Simulation summary

According to PBEsol, rock-salt NaCl (Fm-3m) has an arithmetic mean of the Voigt and Reuss shear moduli of 15.62 GPa, a VRH Young's modulus of 39.27 GPa, a c11 of 57.66 GPa, a c12 of 11.55 GPa, a c44 of 11.99 GPa and a highest phonon frequency at q = 0 for the cell used in the calculation of 193.7 cm-1. As measured, it has a shear modulus of 14.8 GPa (treated as isotropic solid), a Young's modulus of 38.96 GPa (single crystal), a C11 of 48.7 GPa (single crystal, 300 K), a C12 of 12.88 GPa (NaCl type, single crystal, 300 K, adiabatic) and a C44 of 12.6 GPa (rock-salt, single crystal, 293 K). At the PBE level, a substitutional Ru impurity at the Co site in rhombohedral Al1 Co1 (R3̄m, #166) (1-in-16 replacement) (remark: doubtful) shows a total spin magnetic moment of the cell of 8.551 Bohr magnetons. At the PBE level, Ga4AlP5 (Imm2) shows a reciprocal of the direction-averaged inverse hole effective mass of 0.230 m0. At the LDA level, orthorhombic Ge1 Si1 W1 (Pmmn, #59) (remark: doubtful: it includes the strain energy of another functional's geometry) shows a formation energy per atom of -0.21 eV atom⁻¹. At the LDA level, a substitutional Nb impurity at the W site in tetragonal Mo1 O6 W1 (P4mm, #99) (1-in-4 replacement) shows a calculated maximum bandgap in the neighbourhood of the Fermi energy of 0.437 eV and a calculated HOMO-LUMO energy gap ΔEHL of 0.000 eV. At the r2SCAN level, monoclinic Ge1 O8 Si3 (C2, #5) shows an average nearest-neighbor distance around Si (CN = 4) of 1.615 Å and an average nearest-neighbor distance around Ge (CN = 4) of 1.735 Å. At the PBEsol level, NiTi (P21/m) shows a lattice parameter along the a axis of 2.876 Å, a unit cell dimension b of 3.981 Å, a length of lattice vector c of 4.752 Å, a density ρ of 6.683 g/cc, a nearest-neighbor distance averaged over all atoms of 2.497 Å and a conventional unit cell angle β of 103.3 degrees. Measurements on NiTi (P21/m) find a = 2.898, b = 4.108, c = 4.646 Å (on the paper's own axes) and a density of 6.45 g/cm³ (martensite). According to PET-OMat-S+D3(BJ) (machine-learned potential), a substitutional Te impurity at the Br site in CdI2-type MgBr₂ (P3̄m1, #164) (-0.5% (0001) epitaxial strain, dopant fraction 1/18) has a substitution energy of 3.18 eV. At the MACE-MPA-0 (machine-learned potential) level, Li4H8O4I2BrCl (Pm) shows a Debye temperature from elastic constants of 242.0 K. At the PBE level, trigonal Al2 Ca1 Si2(112̄0) surface (P3̄m1, #164) (6.2 Å thick film) shows a surface energy γ of 0.93 J/m^2. According to PBE, a substitutional Pb impurity at the Sb site in a sheet of Nb1 Sb1 Se4 (+3% in-plane biaxial strain, 16.7% Pb doping) has an out-of-plane distance between the outermost atoms of 3.264 Å, a ⟨d⟩ from the doped site to its 6 NNs of 3.002 Å and a relative variation of the area per atom of 0.000 %. At the rSCAN level, antifluorite Mg₂Ge(111) surface (14.8 Å thick film) shows an E_vac − E_VBM of 3.41 eV.